DFT results

optB86b-vdW run on AlB3N4 (space group Imm2), at 3 GPa finished: calculated band-gap energy = 3.00 eV
PBE+D3(BJ) run on Sn3SSe5 (space group P3m1), biaxially strained by -1% in the (0001) plane finished: lattice parameter along the a axis = 3.774 angstrom, cell length c = 18.11 angstrom, mass density = 5.819 g cm⁻³, mean nearest-neighbour distance = 2.691 angstrom, shortest Se–neighbor distance in the first coordination shell = 2.708 angstrom, d_max from Se to its first coordination shell = 2.714 angstrom
PET-OMAD-S+D3(BJ) (machine-learned potential) run on zirconium(IV) oxide (space group P4_2/nmc) finished: cell volume per atom = 10.9 Å3/atom; vs experiment: volume 11.13 Å³/atom (diffraction)
PBE+U run on ilmenite-type MnNiO3 finished: cell volume per atom = 9.9 Å3/atom
DFT (PBE) run on InGa3Al2P6 (space group Pm) finished: cell volume per atom = 21.7 Å3/atom
r2SCAN meta-GGA run on Cd2HgSeTe2 (space group P3m1), biaxially strained by -0.75% in the (0001) plane finished: out-of-plane strain ε⊥ for the (0001) orientation = 0.781 %
DFT-LDA run on Li2NbOsS6 (space group R3) finished: calculated band-gap energy = 0.00 eV
DFT-LDA run on Ga2PAs (space group P3m1) finished: second-order elastic constant C13 = 38.41 GPa, second-order elastic constant C33 = 169.2 GPa, second-order elastic constant C44 = 44.90 GPa, ν_VRH = 0.243, Vickers hardness predicted by an empirical model = 7.664 GPa, longitudinal wave speed cL in a polycrystal = 5.521 km s⁻¹
DFT (PBE) run on sodium cobalt oxide (space group Pmmn) finished: cell volume per atom = 10.7 Å3/atom
DFT (PBE) run on GaAlSb2 (space group Cm) finished: calculated band-gap energy = 0.50 eV
DFT (PBEsol) run on indium mononitride finished: bulk elastic modulus = 135 GPa; vs experiment: bulk modulus 125.5 GPa (wurtzite, X-ray diffraction)
DFT (PBEsol) run on Ge3Hf3N8 (space group P-6), biaxially strained by +2% in the (0001) plane finished: cell volume per atom = 15.0 Å3/atom
MACE-MPA-0 (machine-learned potential) run on carborundum (space group P-6m2) finished: E_f = 1.03 eV/atom; vs experiment: SiC (phase not stated): formation enthalpy -65.3 kJ/mol, or -0.338 eV/atom (298 K)
DFT (PBEsol) run on hexagonal close-packed aluminium finished: cell volume per atom = 16.3 Å3/atom; vs experiment: Al (Fm-3m): volume 16.41 Å³/atom (diffraction)
PET-OMat-S (machine-learned potential) run on TaNbCo4 (space group F-43m) finished: bulk elastic modulus = 210 GPa
GFN1-xTB (tight binding) run on W3ZrSe8 (space group P-6m2) finished: bulk elastic modulus = 52 GPa